{"compound": "C16H12Te2", "space_group": "P21", "method": "TASK", "calculated lowest direct band-gap energy E_dir [eV]": 2.513}
{"compound": "KNiO6I", "space_group": "P312", "method": "LC-ωPBE", "calculated lowest direct band-gap energy E_dir [eV]": 8.558}
{"compound": "ordered CdSe₀.₂Te₀.₈", "space_group": "I4̄, #82", "system": "+4.5% shear strain between [110] and [001]", "method": "PBE0@PBE", "calculated lowest direct band-gap energy E_dir [eV]": 1.821, "observed": "unstrained CdSe0.2Te0.8 (alloy, F-43m): band gap 1.43 eV (photoluminescence)"}
{"compound": "Al₅As₃Se₃", "space_group": "Pmm2, #25", "method": "DFT-HSE06", "calculated lowest direct band-gap energy E_dir [eV]": 2.114, "hole effective mass (harmonic mean over directions) [m0]": 0.965}
{"compound": "WSe2", "space_group": "P-6m2", "system": "at 8 GPa", "method": "HSEsol", "calculated lowest direct band-gap energy E_dir [eV]": 2.305, "observed": "WSe2 (2H, P63/mmc) at ambient pressure: smallest direct gap 1.73 eV"}
{"compound": "InB₃N₂P₂", "space_group": "Pmm2, #25", "system": "+3% biaxial strain in the (010) plane", "method": "evGW@r²SCAN", "calculated lowest direct band-gap energy E_dir [eV]": 0.769, "median photon energy of the optical transitions [eV]": 2.664}
{"compound": "silver gallium disulfide", "space_group": "R3̄m, #166", "method": "DFT-HSE06", "calculated lowest direct band-gap energy E_dir [eV]": 2.359, "observed": "AgGaS2 (I-42d): band gap 2.56 eV"}
{"compound": "ordered GaP₀.₈₇₅Sb₀.₁₂₅", "space_group": "I4̄2m, #121", "method": "DFT-HSE06", "calculated lowest direct band-gap energy E_dir [eV]": 1.931}
{"compound": "MgSn₂I₆", "space_group": "C2/m, #12", "method": "M06-SX", "calculated lowest direct band-gap energy E_dir [eV]": 3.137}
{"compound": "ScBi₃Ti₂O₉", "space_group": "C2/m, #12", "method": "DFT-HSE06", "remark": "doubtful", "calculated lowest direct band-gap energy E_dir [eV]": 0.659}
{"compound": "ε-bismuth sesquioxide", "system": "+2% uniaxial strain along [100]", "method": "DD-RSH-CAM", "calculated lowest direct band-gap energy E_dir [eV]": 3.770, "median photon energy of the optical transitions [eV]": 7.665, "observed": "unstrained Bi2O3 (β, tetragonal, P-421c): band gap 2.58 eV"}
{"compound": "phosphorus(III) fluoride", "space_group": "Ama2, #40", "system": "-1.5% biaxial strain in the (100) plane", "method": "r²SCAN+D4", "calculated lowest direct band-gap energy E_dir [eV]": 6.378}
{"compound": "Pb₄SnS₅", "space_group": "R3̄m, #166", "system": "+4.5% shear strain between [11-20] and [1-100]", "method": "GW (G₀W₀@r²SCAN)", "remark": "doubtful: the gap is so narrow that the bands may be crossed or inverted", "calculated lowest direct band-gap energy E_dir [eV]": 0.378}
{"compound": "rock-salt yttrium(III) nitride", "space_group": "Fm3̄m, #225", "system": "+1.6% biaxial strain in the (110) plane, other dimensions held", "method": "GW (G₀W₀@r²SCAN)", "calculated lowest direct band-gap energy E_dir [eV]": 1.306, "observed": "unstrained YN (Fm-3m): smallest direct gap 1.45 eV (powder, optical absorption edge)"}
{"compound": "Pb₂Cd₃SnSe₆", "space_group": "P3m1, #156", "method": "LAK", "calculated lowest direct band-gap energy E_dir [eV]": 0.994}
{"compound": "NaBaHgBi", "space_group": "F4̄3m, #216", "system": "+0.5% biaxial strain in the (111) plane", "method": "vdW-DF-C09", "calculated lowest direct band-gap energy E_dir [eV]": 0.650}
{"compound": "MgZn5SeTe5", "space_group": "P3m1", "method": "DFT-r2SCAN", "calculated lowest direct band-gap energy E_dir [eV]": 1.858}
{"compound": "Mo₃S₄Se₂", "space_group": "Cm, #8", "method": "M05-2X", "calculated lowest direct band-gap energy E_dir [eV]": 4.123}
{"compound": "hydrogen bromide phase III", "space_group": "Cmc2₁, #36", "system": "+2.4% biaxial strain in the (001) plane, other dimensions held", "method": "HSE06@PBE", "calculated lowest direct band-gap energy E_dir [eV]": 5.915}
{"compound": "C₂₀H₁₀N₂", "space_group": "P1̄, #2", "method": "HSE06+D3(BJ)", "calculated lowest direct band-gap energy E_dir [eV]": 1.537, "hole effective mass (harmonic mean over directions) [m0]": 2.932}
{"compound": "YBiIn₂O₆", "space_group": "P6̄m2, #187", "method": "r²SCANh", "calculated lowest direct band-gap energy E_dir [eV]": 3.286}
{"compound": "GeSSe", "space_group": "Ima2, #46", "system": "on the lattice of SiSSe", "method": "HSE06+D3", "calculated lowest direct band-gap energy E_dir [eV]": 2.870, "hole effective mass (harmonic mean over directions) [m0]": 2.189}
{"compound": "SiH₈", "space_group": "I4̄m2, #119", "system": "at 2 GPa", "method": "DD-RSH-CAM", "calculated lowest direct band-gap energy E_dir [eV]": 10.50}
{"compound": "Pb3Ge5Se2Te6", "space_group": "Cm", "system": "+1% uniaxial strain along [100], other dimensions held", "method": "LAK", "calculated lowest direct band-gap energy E_dir [eV]": 0.752}